Simulation summary

1. V<sub>2</sub>Mo<sub>13</sub> [P-1, No. 2]: PET-OMAD-S (machine-learned potential) bulk modulus 249 GPa
2. V5Mo [Cmmm]: HSE06 volume 13.4 Å³/atom
3. RbMgAgTe<sub>2</sub>, slab cut parallel to the (100) plane, ca. 9 Å thick: N12-SX electron affinity 2.24 eV
4. Mo<sub>3</sub>Ir [Pm-3n, No. 223], Zn substituting for Mo (Zn<sub>Mo</sub>), sublattice concentration 1/24: HSE06 (remark: doubtful: the cells may differ in a second way, such as a distortion that only some of them made, so their differences needn't come from the stated change) substitution energy -0.13 eV
5. Ga<sub>5</sub>Sb<sub>2</sub>AsSe<sub>3</sub> [Pmm2, No. 25]: LDA (remark: doubtful: it includes the strain energy of another functional's geometry) formation energy -0.31 eV/atom
6. Cd<sub>4</sub>Zn<sub>2</sub>S<sub>5</sub>Te [P1, No. 1], N substituting for S (N<sub>S</sub>) (site 5 of 5), sublattice concentration 1/10: r²SCAN lattice constant a 3.917 Å, lattice constant b 6.770 Å, lattice constant c 10.85 Å, mean distance from the doped site to its 4 nearest neighbours 2.069 Å, change in volume per atom -4.521 %
7. HfTa3V8 [P3m1]: HSE06 formation energy -0.11 eV/atom
8. Mg<sub>3</sub>ScZr<sub>2</sub> [C2/m, No. 12], neutral Sc antisite on the Zr site (Sc<sub>Zr</sub>) (next to 5 Mg, 1 Sc and 6 Zr), relative to the pure elements, supercell of 36 atoms: HSE06 (remark: doubtful: it includes the strain energy of another functional's geometry) formation energy -0.05 eV
9. Co<sub>2</sub>NiTe<sub>6</sub> [P-31m, No. 162], 2D sheet, 1 layer thick: HISS+SOC work function 5.44 eV
10. Ir<sub>5</sub>Rh (110) [Amm2, No. 38], 3.5 Å slab: r²SCAN work function 5.03 eV
11. Mg<sub>2</sub>ZnO<sub>3</sub> [Cmc2<sub>1</sub>, No. 36]: SevenNet-l3i5 (machine-learned potential) volume 12.3 Å³/atom
12. Fe<sub>2</sub>Co<sub>5</sub>Ge (100) [Pbam, No. 55], 7.3 Å slab: r²SCAN magnetic moment 1.85 μB/atom
13. Ag<sub>4</sub>ZnIn<sub>2</sub> (001) [C2/m, No. 12], 14.6 Å slab: SG4 (remark: doubtful) density of states within about 0.2 eV of the Fermi level 0.310 states/eV per atom
14. La2MoO6 [I41/acd]: B3PW91 computed widest gap near the Fermi level 4.331 eV, computed gap between filled and empty levels 4.331 eV [observed: optical gap = 3.65 eV (at an unstated temperature, by reflection spectroscopy, on a powder)]
15. RuCo<sub>2</sub>CuAl<sub>4</sub> [P4/mmm, No. 123]: BEEF-vdW density of states within about 0.4 eV of the Fermi level 0.376 states/eV per atom
16. Ba<sub>2</sub>Au<sub>3</sub>Zn<sub>4</sub>Al [P-4m2, No. 115]: MS-PBEl density of states within about 0.4 eV of the Fermi level 0.485 states/eV per atom